Crystal	Symmetry	Case	Functional	Remark	Conduction-band effective mass [m_0]	experimental value
cubic cadmium telluride	-	-	DFT (PBE)	-	0.06	electron mass = 0.096 m_e
rock salt cesium fluoride	-	-	GLLB-SC	-	0.44	-
SnSiO4	I4_1/amd	-	GLLB-SC	-	0.33	-
CdPbS2	P-4m2	-	r2SCAN meta-GGA	-	0.37	-
halite (sodium chloride)	-	-	PW91	-	0.40	-
Ca4S3O	Pm-3m	-	DFT (PBE)	-	0.44	-
NaLi2Y3S6	C2/m	-	DFT (PBEsol)	doubtful	0.47	-
CaCd2P2	P-3m1	-	PBEsol+D3(BJ)	-	0.11	-
BeCdSSe	P3m1	biaxial ε∥ = -2.25%, (0001) plane	GLLB-SC	-	0.19	-
TiSi3C4	P-4m2	+2% biaxial strain in (001), no Poisson relaxation	GFN1-xTB (tight binding)	doubtful	5.05	-
lead metatantalate	P-31m	-	r2SCAN meta-GGA	-	0.97	-
KBiS2	R-3m	-	DFT (PBE)	-	0.25	-
sodium bromide	Fm-3m	keeping the NaCl lattice	PBEsol+D3	-	0.29	-
Sc2GaAlN4	R3m	-	TPSS	-	0.38	-
Al3PSb2	I-4m2	[001]–[100] shear strain: +1.12%	DFT (PBEsol)	-	0.18	-
zinc blende ZnSe	-	biaxial ε∥ = +1.5%, (001) plane	mBJ	-	0.19	unstrained ZnSe (F-43m): electron mass = 0.13 m_e
cubic zinc sulfide	-	+1% uniaxial strain parallel to [110]	PBE+D4+U	-	0.19	unstrained ZnS (F-43m): electron mass = 0.2 m_e (infrared cyclotron resonance in pulsed fields)
zinc-blende GaP	F-43m	-	GLLB-SC	-	0.31	electron mass = 0.25 m_e (n-type, cyclotron mass, B along [100], pulsed-field cyclotron resonance)
KO3Cl phase II	-	-	MS2	-	1.06	-
rock-salt MgS	Fm-3m	-	DFT (PBEsol)	-	0.35	-
TlYS2	R-3m	keeping the KYS2 lattice	DFT (PBEsol)	-	0.68	-
LiScS2	R-3m	under an applied pressure of 8 GPa	MS2	-	0.45	-
NaSbN2	R-3m	-	DFT-LDA	-	0.20	-
AlScIn2N4	I-4m2	-	r2SCAN meta-GGA	-	0.18	-